CoB2SnO6 (space group R-3) by optB88-vdW => maximum local spin moment 2.618 Bohr magnetons
In$_{3}$AuTi$_{4}$ (space group P4/mmm) by r²SCAN+SOC (remark: doubtful: it includes the strain energy of another functional's geometry) => E$_{f}$ -0.31 eV/atom
Ni$_{4}$ScMg (space group F$\bar{4}$3m), Zn-on-Ni substitution (Zn$_{\mathrm{Ni}}$), 1 in 16 by r2SCAN => cell length a 6.814 Å, average bond length at the dopant site (6 nearest neighbors) 2.417 Å, relative change in mean atomic volume 1.263 %
In$_{4}$Sc$_{4}$Y$_{5}$ (space group I4/m) by MACE-MPA-0 (machine-learned potential) => elastic tensor component C$_{11}$ 49.03 GPa, elastic tensor component C$_{12}$ 45.16 GPa, elastic tensor component C$_{13}$ 42.20 GPa, elastic tensor component C$_{33}$ 89.07 GPa, elastic tensor component C$_{44}$ 43.02 GPa
Hf$_{3}$S$_{4}$SeTe (space group Cm), freestanding sheet, 1 layer by HSE12s => calculated lowest direct bandgap 0.904 eV
1T-HfSe$_{2}$ by rev-vdW-DF2 => calculated width of the largest electronic gap close to E$_{F}$ 0.344 eV, calculated E$_{LUMO}$ − E$_{HOMO}$ 0.344 eV [experiment: band gap 1.13 eV (1T octahedral layered)]
AlIn$_{4}$AsSb$_{4}$ (space group Imm2), Sn-on-Sb substitution (Sn$_{\mathrm{Sb}}$) (site 2 of 4), 1 in 12 by HSE06 => ΔE$_{sub}$ 1.17 eV
Föppl-structure LiO by r2SCAN (remark: doubtful) => harmonic mean of the directional hole effective masses 3.013 mₑ
Al$_{4}$Ag$_{2}$Ni (space group I4mm) by EAM (force field) (remark: without LO-TO splitting) => highest phonon wavenumber at q = 0 (without LO–TO splitting) 275 cm⁻¹
Sc4Al3N7 (space group Cm), O substituting for N (site 4 of 7), 1 in 21 by r²SCAN+D3(BJ) (remark: doubtful) => ΔE$_{sub}$ -2.69 eV
SrAu2Al2 (space group I4/mmm), (100) surface, 6.5 Å film by r2SCAN => work function φ 3.56 eV
Ag$_{4}$TeSe$_{3}$S$_{2}$ (space group Cm) by PET-OMat-S (machine-learned potential) => transverse acoustic velocity v$_{T}$ in polycrystalline form 1.204 km s⁻¹, elastic-constant Debye temperature T$_{D}$ 138.9 K
NiO (space group R$\bar{3}$m) by MGGAC => maximum local spin moment 1.615 Bohr magnetons [experiment: ordered moment 1.8 μB (NaCl type, rhombohedrally distorted, for Ni)]
GaSn$_{2}$CuO$_{4}$ (space group C2/m), (100) facet, 11.3 Å film by HSE06 => calculated electronic band gap 2.06 eV
YSI, freestanding sheet by LDA => CBM depth below vacuum 4.13 eV
Hf2Zr2Co2In5 (space group P2/m), neutral Zr vacancy, 33-atom cell by r2SCAN => maximum host-atom displacement Δr$_{max}$ 0.202 Å